Relaxed structures from a DFT study of S on O's site in Si2ON2 (Cmc21)

They can include metastable forms and reference structures, such as a clean host or a free molecule. Learned potentials proposed many of the starting structures, and made any amorphous part.

A periodic cell (N32O15SSi32, charge -2), relaxed in r2SCAN with forces of up to 0.26 eV/Å left:
80
Lattice="8.8846 -5.5009 0 -8.8846 -5.5009 0 0 -5.5009 -9.712" pbc="T T T"
Si -1.219 -15.619 -9.69
Si 1.221 -15.621 -9.694
O -4.494 -12.555 -9.485
O 4.492 -12.559 -9.489
O 0.001 -9.905 -9.487
N -2.593 -14.492 -9.071
N 2.589 -14.494 -9.071
N -7.057 -11.682 -8.975
N -1.975 -11.701 -8.984
N 1.975 -11.703 -8.984
N 7.053 -11.68 -8.974
N -2.467 -8.919 -8.989
N 2.468 -8.919 -8.989
S -0.004 -14.733 -7.999
Si -6.02 -9.104 -7.371
Si 6.019 -9.101 -7.37
Si -1.583 -11.824 -7.314
Si 1.586 -11.827 -7.314
Si -2.861 -9.06 -7.322
Si 2.859 -9.06 -7.321
Si -1.555 -6.305 -7.293
Si 1.55 -6.306 -7.293
O -4.431 -9.325 -7.104
O 4.43 -9.314 -7.101
O 0.001 -11.946 -7.02
O -0.003 -6.625 -6.898
N -2.451 -13.103 -6.566
N 2.454 -13.106 -6.566
N -6.75 -10.396 -6.486
N 6.744 -10.395 -6.486
N -2.012 -10.333 -6.548
N 2.014 -10.336 -6.548
N -2.455 -7.587 -6.544
N 2.447 -7.588 -6.544
Si -1.586 -10.176 -4.89
Si 1.589 -10.178 -4.89
Si -6.033 -7.443 -4.899
Si -2.865 -7.434 -4.884
Si 2.864 -7.435 -4.886
Si 6.033 -7.44 -4.9
Si -1.6 -4.694 -4.885
Si 1.598 -4.695 -4.884
O 0.002 -9.859 -4.696
O -4.451 -7.13 -4.676
O 4.45 -7.126 -4.681
O -0.001 -4.407 -4.707
N -1.959 -11.684 -4.136
N 1.959 -11.686 -4.137
N -6.419 -8.928 -4.106
N -2.489 -8.934 -4.114
N 2.493 -8.935 -4.115
N 6.419 -8.926 -4.105
N -1.96 -6.192 -4.101
N 1.958 -6.194 -4.101
Si -7.318 -6.302 -2.454
Si 7.32 -6.299 -2.453
Si -2.852 -9.101 -2.425
Si 2.853 -9.103 -2.425
Si -1.584 -6.335 -2.437
Si 1.582 -6.336 -2.437
Si -2.861 -3.559 -2.439
Si 2.862 -3.562 -2.439
O 0.001 -12.206 -2.288
O -4.449 -9.396 -2.226
O 4.45 -9.392 -2.223
O -0.001 -6.651 -2.196
N -1.908 -10.31 -1.7
N 1.913 -10.314 -1.699
N -6.403 -7.557 -1.694
N -2.526 -7.559 -1.698
N 2.522 -7.562 -1.699
N 6.404 -7.554 -1.694
N -1.944 -4.816 -1.692
N 1.944 -4.818 -1.691
Si -2.926 -7.458 -0.024
Si 2.924 -7.46 -0.025
Si -1.582 -4.689 -0.018
Si 1.584 -4.69 -0.017
Si -2.805 -1.871 -0.013
Si 2.805 -1.872 -0.013

A periodic cell (N32O15SSi32, charge -2), relaxed in r2SCAN with forces of up to 0.13 eV/Å left:
80
Lattice="8.8846 -5.5009 0 -8.8846 -5.5009 0 0 -5.5009 -9.712" pbc="T T T"
Si -1.596 -10.2 -9.709
Si 1.594 -10.199 -9.709
O -4.458 -12.659 -9.481
O 4.459 -12.653 -9.488
O -0.001 -9.928 -9.504
N -2.472 -14.502 -9.031
N 2.474 -14.5 -9.031
N -7.015 -11.686 -8.976
N 7.016 -11.689 -8.976
N -2.46 -8.915 -8.97
N 2.456 -8.913 -8.97
N -2.051 -11.646 -8.947
N 2.052 -11.645 -8.947
S 0.001 -13.527 -8.189
Si -1.417 -11.979 -7.3
Si 1.417 -11.979 -7.3
Si -6.057 -9.099 -7.336
Si -2.885 -9.133 -7.31
Si 2.884 -9.132 -7.31
Si 6.057 -9.1 -7.336
Si -1.574 -6.363 -7.29
Si 1.574 -6.361 -7.29
O -4.474 -9.408 -7.146
O 4.473 -9.406 -7.146
O 0 -6.675 -7.005
N -2.032 -10.382 -6.555
N 2.032 -10.382 -6.555
N -2.519 -13.108 -6.53
N 2.52 -13.106 -6.529
N -6.914 -10.364 -6.531
N 6.913 -10.365 -6.531
N -2.508 -7.605 -6.545
N 2.507 -7.603 -6.545
O 0 -11.668 -6.441
Si -1.552 -10.206 -4.926
Si 1.552 -10.205 -4.926
Si -2.861 -7.459 -4.867
Si 2.86 -7.458 -4.867
Si -6.005 -7.437 -4.88
Si 6.006 -7.438 -4.881
Si -1.582 -4.687 -4.871
Si 1.582 -4.686 -4.871
O 0 -9.79 -4.594
O -4.43 -7.126 -4.594
O 4.43 -7.126 -4.595
O 0 -4.365 -4.633
N -1.956 -11.697 -4.118
N 1.956 -11.696 -4.117
N -2.48 -8.961 -4.115
N 2.479 -8.959 -4.116
N 6.377 -8.951 -4.104
N -6.378 -8.949 -4.104
N -1.944 -6.2 -4.113
N 1.944 -6.199 -4.112
Si -7.323 -6.341 -2.459
Si 7.323 -6.342 -2.46
Si -2.823 -9.102 -2.435
Si 2.821 -9.101 -2.436
Si -1.581 -6.328 -2.436
Si 1.58 -6.327 -2.436
Si -2.898 -3.584 -2.434
Si 2.897 -3.583 -2.434
O 0 -12.243 -2.227
O -4.41 -9.422 -2.195
O 4.409 -9.421 -2.196
O -0.001 -6.624 -2.2
N -1.848 -10.321 -1.697
N 1.846 -10.319 -1.697
N -6.373 -7.564 -1.694
N -2.491 -7.577 -1.688
N 2.49 -7.576 -1.688
N 6.374 -7.566 -1.694
N -1.967 -4.821 -1.684
N 1.965 -4.82 -1.684
Si -1.313 -10.169 -0.021
Si 1.313 -10.166 -0.021
Si -2.864 -7.447 -0.003
Si 2.864 -7.445 -0.003
Si -2.838 -1.911 -0.009
Si 2.838 -1.91 -0.008
